r2SCAN meta-GGA predicts that ThCN (C2/m, monoclinic) ((100)-plane biaxial strain: +1%) has a low-frequency dielectric constant of 19.9.

DFT (PBE) predicts that CuAu-type GaInP<sub>2</sub> ((001)-plane biaxial strain: +2%) (remark: doubtful) has a low-frequency dielectric constant of 15.5.

DFT (PBE) predicts that CdBa<sub>3</sub>F<sub>8</sub> (Pm-3m, cubic) has a low-frequency dielectric constant of 11.4.

DFT (PBEsol) predicts that hafnium germanate (I-4m2, tetragonal) has a low-frequency dielectric constant of 12.2.

DFT (PBEsol) gives Al<sub>2</sub>InAs<sub>3</sub> (Imm2, orthorhombic) (remark: doubtful) a low-frequency dielectric constant of 13.3.

DFT (PBEsol) gives cristobalite-type boron arsenate ((110)-plane biaxial strain: +3%) a low-frequency dielectric constant of 5.8.

DFT (PBEsol) predicts that ferroelectric orthorhombic hafnium dioxide ((010)-plane biaxial strain: +1.6%) has a low-frequency dielectric constant of 23.2. Experimentally, HfO2 (orthorhombic ferroelectric, Pca21) has a static permittivity of 30 (approximate value, polycrystalline film).

DFT (PBE) gives strontium dicarbide-I a low-frequency dielectric constant of 10.2.

DFT-LDA gives Ge<sub>3</sub>Si<sub>3</sub>N<sub>8</sub> (Imm2, orthorhombic) ((001)-plane biaxial strain: +1.5%) a low-frequency dielectric constant of 14.4.

DFT (PBE) gives InPS<sub>4</sub> (I-4, tetragonal) ((001)-plane biaxial strain: -1%) a low-frequency dielectric constant of 9.1.

PBE+D3(BJ) predicts that 2H-tin(IV) sulfide has a low-frequency dielectric constant of 15.4. Experiment gives it a static permittivity of 6.2 (along c).

DFT (PBEsol) predicts that orthorhombic indium(II) sulfide (Pnnm, orthorhombic) has a low-frequency dielectric constant of 18.5.